First-principles data

* Co2Pd [I4/mcm]: DFT (LDA) DOS within ~0.2 eV of EF 1.313 states/eV per atom, spin polarisation of the electronic states near the Fermi level -75.05 %, largest on-site spin moment 1.788 Bohr magnetons
* HfO2 [P4_2/nmc]: DFT (r2SCAN) mean atomic volume 11.1 A^3/atom; vs lab value: HfO2 (P21/c): volume = 11.53 Å³/atom (diffraction)
* AgNbO3 [R-3]: HSE06@PBE calculated minimum direct energy gap 4.108 eV; vs lab value: AgNbO3 (Pbcm): band gap = 2.8 eV (polycrystal, UV-vis absorption)
* WMo3S4Se4 [P3m1], [11-20] axis strained uniaxially by -3%: GFN1-xTB (tight binding) (remark: doubtful: it relaxed to a cell whose proportions differ from the given one's by over 8%) calculated Eg 0.50 eV
* PbSrHfTiO6 [Pmm2]: SevenNet-l3i5 (machine-learned potential) (remark: doubtful: the cell is unstable against strain in DFT) Hill shear modulus 51.06 GPa, Hill-averaged Young's modulus 134.3 GPa
* Cs3ZnCl5 [I4/mcm]: DFT (r2SCAN) (remark: doubtful) hole conductivity effective mass (directional harmonic mean) 2.323 m₀
* CuSe2O5 [C2/c], +1.5% (010) biaxial strain: PBE0 (remark: not the ground state) largest on-site spin moment 0.733 Bohr magnetons; vs lab value: unstrained CuSe2O5 (monoclinic, C2/c): ordered moment = 0.52 μB (single crystal, for Cu, 6 K, single-crystal neutron diffraction)
* Li2PbNAs [P4/mmm], +0.5% (001) biaxial strain: optB88-vdW lowest zone-centre optic mode frequency (negative when imaginary) -47.37 cm-1
* MgCd4Se5 [I-4m2], -1% uniaxial strain along [110]: DFT-PBEsol mean transverse normal strain 0.424 %
* Ta6AlSi [Pm-3]: DFT-PBE DOS within ~0.2 eV of EF 1.271 states/eV per atom
* HfZrNb2O8 [Pm], +1.5% axial strain along [001] at fixed cross-section: DFT-PBEsol calculated Eg 0.00 eV
* Pb2CaMoO6 [Fm-3m]: revTPSS formation energy from the elements -1.79 eV/atom
* HfW2TiO8 [Pmmm], -0.8% (010) biaxial strain: DFT (r2SCAN) lattice parameter along the a axis 2.935 Å, b-axis length 6.728 Å, unit-cell parameter c 6.860 Å, calculated density 8.851 g/cc, ⟨dNN⟩ 1.997 Å, shortest bond length from O to its first coordination sphere 1.971 Å
* rocksalt MgS, (001) biaxial strain, ε∥ = +3%, ε⊥ = 0: DFT-PBE (remark: without LO-TO splitting) maximum zone-center phonon frequency (no LO-TO splitting) 232 cm-1; vs lab value: unstrained MgS (Fm-3m): highest zone-centre phonon = 240 cm⁻¹ (infrared spectroscopy)
* PdIn3 [Immm]: DFT (LDA) (remark: doubtful: it includes the strain energy of another functional's geometry) formation energy from the elements -0.23 eV/atom
* GaAlPAs [Pmm2]: DFT-PBEsol lowest zone-centre optic mode frequency (negative when imaginary) 93.90 cm-1, direction-averaged optical dielectric constant 10.41, directionally averaged long-wavelength refractive index 3.227
* orthorhombic tridymite (SiO2) [C222_1]: PBE+U (remark: doubtful) hole conductivity effective mass (directional harmonic mean) 2.215 m₀
* KSbO2 [R-3m]: MACE-MPA-0 (machine-learned potential) K0 71 GPa
* Sr2CaMoO6 [Fm-3m], at 1.5 GPa: GW (G0W0@PBE) calculated minimum direct energy gap 3.534 eV; vs lab value: Sr2CaMoO6 (P21/c) at ambient pressure: optical gap = 2.7 eV (at room temperature, from the onset of optical absorption)
* AuAg3In [R3m]: DFT-PBEsol mean atomic volume 17.9 A^3/atom
* Mg3SbBi [P3m1], (0001) biaxial strain, ε∥ = +1.6%, ε⊥ = 0: DFT-PBEsol (remark: without LO-TO splitting) maximum zone-center phonon frequency (no LO-TO splitting) 232 cm-1
* Ba2ScNbO6 [Pmm2]: DFT-PBEsol formation energy from the elements -3.22 eV/atom
* Mn3SnO [P-4m2]: PBE+U DOS within ~0.4 eV of EF 0.212 states/eV per atom, largest on-site spin moment 4.304 Bohr magnetons
* shandite Ni3Pb2S2, +2% (0001) biaxial strain: DFT-PBEsol E_strained − E_unstrained 4.408 meV atom⁻¹, ⟨σ∥⟩ (tension positive) 2.105 GPa
* In3AlO6 [R3]: DFT-PBE mean atomic volume 12.0 A^3/atom
* LiInO2 [P4/mmm], initialized in the P4mm phase: DFT-PBEsol mean atomic volume 10.2 A^3/atom
* TiSiC2 [P3m1], using the ZrSiC2 cell parameters: DFT-PBE static εr 21.1
* chalcopyrite ZnSiAs2 [I-42d], -2% biaxial strain in the (100) plane: DFT-PBEsol (remark: doubtful) static εr 14.3
* CrMnO4 [Cmmm]: DFT-PBEsol DOS within ~0.2 eV of EF 0.351 states/eV per atom, spin polarisation of the electronic states near the Fermi level -68.04 %, largest on-site spin moment 2.403 Bohr magnetons
* WSSe, 2D slab: HSE03 (remark: doubtful) ionisation energy 6.08 eV
* KNiSi2O6 [C2/c]: PBE+U mean atomic volume 12.0 A^3/atom
* BaSrHf2O6 [P4/mmm], +2% axial strain along [001] at fixed cross-section: SevenNet-l3i5 (machine-learned potential) E_strained − E_unstrained 5.436 meV atom⁻¹, uniaxial stress σ (positive in tension) 5.786 GPa